Simulation summary

Compound	Space group	System	Method	Remark	Result	experiment
ordered Mg0.5Zn0.5O	P3m1	-	DFT-LDA	-	calculated direct band gap 1.889 eV	Mg0.5Zn0.5O (alloy, P63mc): band gap 4.5 eV (film)
Sc2LuLaO6	P-3m1	(0001) plane strained biaxially by +1%	LAK	-	conduction-band effective mass 0.96 m0	-
Bi2InTlF8	Cm	under uniaxial strain of +1% in the [100] direction, other dimensions fixed	HSE06@PBE	-	calculated direct band gap 4.593 eV	-
CuAu-ordered Ga0.5Al0.5N	-	(001) plane strained biaxially by +1%	SCAN	-	elastic strain energy 1.747 meV atom⁻¹; average in-plane stress (tensile positive) 2.752 GPa	-
Ga2AlN3	R3	-	SevenNet-l3i5 (machine-learned potential)	-	E_f -0.82 eV atom⁻¹	-
NbVCN	P3m1	(0001) plane strained biaxially by +1.5%	r2SCAN meta-GGA	-	DOS near EF (about ±0.2 eV) 0.553 states/eV per atom; ⟨vF⟩ 3.463 10⁵ m/s; elastic strain energy 9.289 meV atom⁻¹; average in-plane stress (tensile positive) 9.780 GPa	-
ZrHf2S6	-	2D sheet, in-plane εxx = εyy = -0.75%	GLLB-SC	-	mh* (harmonic average over directions) 0.293 m0	-
TaNbMo2	P2/m	+3.6% uniaxial strain along [100]	DFT (PBE)	-	DOS near EF (about ±0.2 eV) 0.655 states/eV per atom; ⟨vF⟩ 6.133 10⁵ m/s	-
Sb2Te3	R-3m	-	rev-vdW-DF2	-	G_Hill 21.34 GPa; Young's modulus E in the Hill approximation 52.98 GPa; c11 72.35 GPa; c12 18.07 GPa; c13 23.64 GPa; c33 40.83 GPa	shear modulus 18 GPa (polycrystal, 300 K, resonant ultrasound), Young's modulus 45 GPa (polycrystal, 300 K, resonant ultrasound)
TeI	-	sheet, -1.5% biaxial strain in its plane	DFT (PBEsol)	-	mh* (harmonic average over directions) 1.112 m0; mean in-plane stress (σxx + σyy)/2 (negative in compression) -0.405 N/m	-
Ni	I4/mmm	-	DFT (PBEsol)	-	DOS near EF (about ±0.2 eV) 1.412 states/eV per atom; ⟨vF⟩ 3.161 10⁵ m/s; spin polarization ratio near the Fermi energy -68.09 %; highest spin moment of any atom 0.595 Bohr magnetons	Ni (Fm-3m): ordered moment 0.62 μB (for Ni, neutron scattering)
CuLiBr2	P4/mmm	-	SevenNet-l3i5 (machine-learned potential)	without LO-TO splitting	highest optical phonon frequency at Γ 193 1/cm	-
RbOH (rubidium hydroxide)	P21/m	-	PET-MAD-S 1.6+D3(BJ) (machine-learned potential)	-	volume per atom 16.1 A^3/atom	-
alpha-aluminum oxide	R-3c	under 5 GPa	PET-MAD-S 1.6 (machine-learned potential)	without LO-TO splitting	highest optical phonon frequency at Γ 765 1/cm	Al2O3 (corundum, R-3c) at ambient pressure: highest zone-centre phonon 751 cm⁻¹ (ceramic, Raman backscattering)
ZnTiO3	Pm-3m	-	r2SCAN meta-GGA	-	volume per atom 11.0 A^3/atom	-
ZnB4Pb	Pmmm	-	optB88-vdW	doubtful: it relaxed to a cell whose proportions differ from the given one's by over 8%	calculated band gap 0.00 eV	-
Zr2Hf2C3N	R3m	under uniaxial strain of +1.5% in the [0001] direction, other dimensions fixed	DFT-LDA	-	DOS near EF (about ±0.2 eV) 0.164 states/eV per atom	-
Hf3GeO8	P2/m	under 3 GPa	LAK	-	volume per atom 11.7 A^3/atom	-
MnTe (manganese telluride)	P63/mmc	-	DFT (PBEsol)	-	⟨vF⟩ 3.193 10⁵ m/s; highest spin moment of any atom 3.577 Bohr magnetons	ordered moment 4.62 μB (for Mn, at 2 K, by neutron diffraction, on a single crystal)
1T-TaSe2	P-3m1	+1% biaxial strain in the (0001) plane	DFT-LDA	-	calculated band gap 0.00 eV	unstrained TaSe2 (2H, P63/mmc): band gap 0 eV (a metal, no gap)
RuSnBa2O6	P4/mmm	-	SevenNet-l3i5 (machine-learned potential)	-	E_f -1.91 eV atom⁻¹	-
ordered NiP0.5As0.5	P-6m2	(0001) in-plane biaxial strain of +3%, no out-of-plane cell relaxation	DFT (PBEsol)	-	lowest optical phonon frequency at Γ (imaginary shown as negative) 68.99 1/cm	-
SnPbSTe	R3m	-	mBJ	-	calculated direct band gap 1.536 eV	-
ordered Na0.5Li0.5VSe2	P2/m	-	MACE-MPA-0 (machine-learned potential)	-	G_Hill 18.56 GPa; Young's modulus E in the Hill approximation 48.70 GPa	-